Computed values

r²SCAN gives BeSiAs2 (P-4m2) an electronic part of the relative permittivity at the r²SCAN level of 9.82. r²SCAN gives TlZnCrO5H (Pnma) an electronic part of the relative permittivity at the r²SCAN level of 5.07. r²SCAN gives SrGaI5 (I-4) an electronic part of the relative permittivity at the r²SCAN level of 3.56. r²SCAN predicts that YSeI (Pmmn) has an electronic part of the relative permittivity at the r²SCAN level of 5.06. r²SCAN predicts that Ba2LaGaO5 (Ima2) has an electronic part of the relative permittivity at the r²SCAN level of 4.06. r²SCAN predicts that Pb5Ba3S8 (R3m) has an electronic part of the relative permittivity at the r²SCAN level of 7.52. r²SCAN predicts that LuTeI (Pmmn) has an electronic part of the relative permittivity at the r²SCAN level of 6.00. r²SCAN gives BiTeI (F-43m) an electronic part of the relative permittivity at the r²SCAN level of 8.53. When BiTeI (P3m1) is measured, the electronic permittivity is 19 (in the basal plane). r²SCAN predicts that Rb2KNaO2 (Ibam) has an electronic part of the relative permittivity at the r²SCAN level of 3.14. r²SCAN predicts that Sc2YSe3I3 (Pmmn) has an electronic part of the relative permittivity at the r²SCAN level of 5.74. r²SCAN predicts that BiSI (Pmmn) has an electronic part of the relative permittivity at the r²SCAN level of 9.99. r²SCAN gives Zn(SeCN)2 (I-4) an electronic part of the relative permittivity at the r²SCAN level of 3.32. r²SCAN gives AgCsTe (P63/mmc) an electronic part of the relative permittivity at the r²SCAN level of 6.26. r²SCAN predicts that TlAsO3 (R-3) has an electronic part of the relative permittivity at the r²SCAN level of 3.47. r²SCAN gives ZrNBr (Pmmn) an electronic part of the relative permittivity at the r²SCAN level of 5.18. r²SCAN predicts that NaLiN6 (P-1) has an electronic part of the relative permittivity at the r²SCAN level of 2.57. r²SCAN predicts that CsTlSeS2 (Cc) has an electronic part of the relative permittivity at the r²SCAN level of 5.86. r²SCAN gives ZnMg2YN3 (P63/mmc) an electronic part of the relative permittivity at the r²SCAN level of 6.36. r²SCAN predicts that NiK2P2 (Cmcm) has an electronic part of the relative permittivity at the r²SCAN level of 7.41. r²SCAN predicts that Cs2HgF4 (I4/mmm) has an electronic part of the relative permittivity at the r²SCAN level of 2.56. r²SCAN predicts that AgPbOBr (P4/nmm) has an electronic part of the relative permittivity at the r²SCAN level of 5.69. r²SCAN predicts that LaCd2SbO6 (Pc) has an electronic part of the relative permittivity at the r²SCAN level of 4.47. r²SCAN predicts that AlSbO4 (I41md) has an electronic part of the relative permittivity at the r²SCAN level of 3.67. r²SCAN predicts that CuAgCs2O2 (C2/m) has an electronic part of the relative permittivity at the r²SCAN level of 3.69.